Simulation summary

When CoF₉V₂ (P-3m1) is calculated with DFT-r2SCAN, the E_f is -2.95 eV per atom.

We ran DFT-r2SCAN on MgMnO₃ (R-3) and found that its density ρ is 4.39 g/cm^3, its E_compound − E_competing phases is -6 meV atom⁻¹ and its cohesive energy per atom is 5.15 eV per atom.

We ran r²SCAN+D4 on a (11-1)-oriented surface of carbon tetrafluoride (CF₄) (C2/c) and found that its specific surface energy is 0.06 J/m2.

We ran DFT-HSE06 on Ag2CdSiO4 (I-4) and found that its calculated lowest direct bandgap is 2.22 eV.

When AcGaO₃ (R-3c) is calculated with G0W0@r²SCAN, the min. Eg^dir (G0W0, r2SCAN start) is 5.48 eV and the r2SCAN-based G0W0 direct–fundamental gap difference is 0.16 eV.

We ran DFT-r2SCAN on BaAl2H8 (R-3m) (remark: the crystal is unstable) and found that its energy required to liberate one H₂ molecule is -0.10 eV per molecule.

We ran DFT-r2SCAN on a (112)-oriented surface of CoEuGe₃ (I4mm) and found that its specific surface energy is 1.07 J/m2.

When KSb₂Se₄ (P-1) is calculated with DFT-HSE06, the calculated Eg is 1.78 eV.

We ran AFQMC on the volume (against r²SCAN) on antiperovskite NPSr₃ (Pm-3m) and found that its relative change in cell volume on going from DFT to auxiliary-field QMC is -0.6 %.

We ran DFT-r2SCAN on MnSe₆Ti₃ (R-3) and found that its density ρ is 5.28 g/cm^3, its E_compound − E_competing phases is 1 meV atom⁻¹ and its cohesive energy per atom is 4.51 eV per atom.

We ran DFT-r2SCAN on a (101)-oriented surface of Ca₇Ge₃N₂ (I4/mmm) (remark: perhaps lowered by a distortion) and found that its specific surface energy is 0.57 J/m2.

When Sr2PbO4-type cadmium stannate is calculated with DFT-r2SCAN, the density ρ is 7.62 g/cm^3, the E_compound − E_competing phases is -16 meV atom⁻¹ and the cohesive energy per atom is 3.94 eV per atom.

Experiment gives HoFeO3 (Pnma) an optical gap of 2.07 eV (taking the gap as direct, at room temperature, from a Tauc plot of absorbance, on a polycrystal). We ran DFT-r2SCAN on orthorhombic holmium orthoferrite (remark: 4f levels left out) and found that its calculated Eg is 1.64 eV.

When Ti2Co3Pt3 (Pmmm) is calculated with DFT-r2SCAN, the V/N is 13.4 Å³ per atom.

When a (101)-oriented surface of Be₃Co (I4/mmm) is calculated with DFT-r2SCAN, the WF is 4.18 eV.

When Ba₂GaInO₅ (Imma) is calculated with DFT-r2SCAN, the modulus of rigidity is 54 GPa and the Young's modulus of elasticity is 139 GPa.